Computed values

Formula; Symmetry; System; Functional; Remark; Result; experiment
Co2BaO3; Cmc21; -; r2SCAN+U+rVV10; -; "largest atom-resolved magnetic moment 2.42 μ_B; spontaneous magnetization 0.00 T; energetic preference for ferromagnetism over the lowest-lying alternative ordering -53 meV per magnetic atom"; -
IrSbP; P21/c; -; r2SCAN; -; "energy release (−ΔE) on reactive uptake of O2 5.17 eV per molecule; first-step O2 uptake by mass 10.0 %"; -
AgLaCa; Pnma; -; r2SCAN; -; formation energy per atom -0.15 eV/atom; -
Lu3O6B; Cmc21; -; PBE; -; atomic volume 12.2 Å^3/atom; -
SnGa2Te3; R3m; -; r2SCAN; -; atomic volume 34.4 Å^3/atom; -
Li2MnF4; P2; -; a learned potential, which relaxed it where DFT didn't; -; "MLIP equilibrium volume V0 10.56 Å^3/atom; energy of formation from structural optimisation using only a machine-learning force field -3.055 eV/atom; MLIP hull distance at the MLIP-optimized geometry 66 meV atom⁻¹"; -
Fe3ZnO6; R3; -; r2SCAN+U; -; calculated energy gap 0.65 eV; -
HgCl; P21/c; -; r2SCAN+rVV10; -; atomic volume 26.2 Å^3/atom; HgCl (I4/mmm): volume 27.35 Å³/atom (diffraction)
O3-CrNaO2; -; -; r2SCAN+U+rVV10; -; calculated smallest direct gap 3.41 eV; -
Sr2SnTe3; P-3m1; -; r2SCAN+rVV10; -; formation energy per atom -1.41 eV/atom; -
Pb3Gd5; P63/mcm; -; r2SCAN; -; formation energy per atom -0.70 eV/atom; -
TaHfCsO5; P21/m; -; r2SCAN; -; formation energy per atom -3.18 eV/atom; -
Li3PO2F4; I-42m; -; HSE06; -; "calculated smallest direct gap 8.09 eV; density 2.14 g/cc; signed distance to the hull of all other phases (positive above) 9 meV atom⁻¹"; -
FeRbCl4; I-42m; -; r2SCAN+rVV10; -; "density 2.45 g/cc; signed distance to the hull of all other phases (positive above) 13 meV atom⁻¹; atomization energy per atom 3.43 eV/atom"; -
KB6; Pm-3m; -; r2SCAN; -; magnetization M 0.00 μ_B/atom; -
Sr4GeO6; R-3c; -; HSE06; -; atomic volume 14.5 Å^3/atom; -
BiBa2Rb3I4; R-3m; -; r2SCAN; -; magnetization M 0.00 μ_B/atom; -
FeCoPt; I4mm; -; r2SCAN; -; formation energy per atom -0.20 eV/atom; -
body-centered cubic Ta; -; (100)-oriented surface; r2SCAN+rVV10; -; workfunction 3.91 eV; work function 4.1 eV (single crystal, (100) face, value recommended in a review of measurements)
FeTlCs2O4; C2221; -; r2SCAN; -; formation energy per atom -1.38 eV/atom; -
LiCl; P63/mmc; -; r2SCAN0; -; atomic volume 16.5 Å^3/atom; LiCl (Fm-3m): volume 17.00 Å³/atom (diffraction)
LuGaO3; R-3; -; HSE06; -; formation energy per atom -2.72 eV/atom; -
AgPS3; C2/m; -; r2SCANh; -; formation energy per atom -0.26 eV/atom; -
Fe7Pb7F34; P-1; -; r2SCAN+U; the magnetic order is undecided; "largest atom-resolved magnetic moment 4.05 μ_B; spontaneous magnetization 0.10 T; energetic preference for ferromagnetism over the lowest-lying alternative ordering -30 meV per magnetic atom"; -
γ-Fe2SiO4; Fd-3m; -; r2SCAN+U; -; density 4.82 g/cc; density 4.85 g/cm³ (spinel)
hexagonal elpasolite CrNaCs2F6; -; -; r2SCAN+U; -; calculated smallest direct gap 4.10 eV; -
LiH2AsO4; P1; -; r2SCAN+rVV10; -; formation energy per atom -1.46 eV/atom; -
BeNa2B2O5; C2/c; -; PBEsol; -; density 2.49 g/cc; -
K2CO3; P63/mmc; -; HSE06; -; atomic volume 16.8 Å^3/atom; K2CO3 (P21/c): volume 15.71 Å³/atom (diffraction)
Hf2W2Re2Os; I4/mmm; no spin; r2SCAN; -; atomic volume 16.5 Å^3/atom; -
Ba2CuO2I2; I4/mmm; -; r2SCAN; -; calculated energy gap 0.25 eV; -
AlNi5Si2; Pbam; -; PBE; -; bulk modulus 190 GPa; -